First-principles data

| Crystal | Symmetry | System | Method | Remark | Result | measured |
|---|---|---|---|---|---|---|
| MgSc2Ni | P4/mmm | - | PET-OMat-S (machine-learned potential) | - | elastic stiffness c44 45.26 GPa; Poisson's ratio (Voigt–Reuss–Hill average) 0.281; longitudinal sound velocity v<sub>l</sub> (polycrystalline) 5.358 km/s; polycrystalline shear wave velocity 2.958 km/s; elastic-constant Debye temperature T<sub>D</sub> 362.9 K | - |
| monoclinic Ti<sub>3</sub>Se<sub>4</sub>(110) surface | C2/m | 16.6-Å-thick slab | EV93 | - | near-Fermi-level density of states (DOS, window half-width ≈ 0.2 eV) 0.799 states/eV per atom | - |
| infinite-layer BaCuO<sub>2</sub> | - | F<sub>O</sub>, substitution level 1/16 | HSE06 | doubtful | substitution energy E<sub>sub</sub> -2.4 eV | - |
| tetragonal Ag<sub>5</sub>Cu<sub>2</sub> | I4/mmm | Au<sub>Ag</sub> (site 3 of 3), substitution level 1/25 | optPBE-vdW | - | near-Fermi-level density of states (DOS, window half-width ≈ 0.4 eV) 0.278 states/eV per atom | - |
| monoclinic Bi<sub>2</sub>O<sub>2</sub>Se | C2/c | - | GGA-PBEsol | - | volume 19 Å³ per atom | Bi2O2Se (I4/mmm): volume = 18.49 Å³/atom (diffraction) |
| tetragonal Sc<sub>3</sub>Pt<sub>2</sub>Au | P4/mmm | neutral Sc<sub>Pt</sub>, supercell of 24 atoms | r²SCAN+SOC | doubtful: the average over energy may be far from the value at the Fermi level itself, and can even change the other way | near-Fermi-level density of states (DOS, window half-width ≈ 0.4 eV) 0.629 states/eV per atom | - |
| trigonal CdZn<sub>3</sub>S<sub>2</sub>Te<sub>2</sub>(11-20) surface | P3m1 | 6.2-Å-thick slab | r²SCAN+SOC | - | ionisation energy 5.7 eV | - |
| NiAs-type PtSn | P6<sub>3</sub>/mmc | - | BEEF-vdW | - | theoretical band-gap energy 0.0 eV | band gap = 0 eV (B8_1, a metal, no gap) |
| hexagonal SrMg<sub>6</sub>Zn<sub>4</sub> | P-6m2 | neutral Mg<sub>i</sub>, supercell of 33 atoms | HSE06 | - | near-Fermi-level density of states (DOS, window half-width ≈ 0.4 eV) 0.314 states/eV per atom | - |
| monoclinic In<sub>2</sub>Ga<sub>2</sub>STe<sub>3</sub> | Cm | - | GGA-PBEsol | - | volume 25 Å³ per atom | - |
| rhombohedral Pb<sub>3</sub>Sn<sub>2</sub>STe<sub>4</sub>(11-20) surface | R3m | 6.7-Å-thick slab | LDA | - | electron affinity (EA) 4.1 eV | - |
| tetragonal La<sub>2</sub>Ni<sub>3</sub>PtSi<sub>3</sub>Ge | P-4m2 | - | HSE06 | - | volume 17 Å³ per atom | - |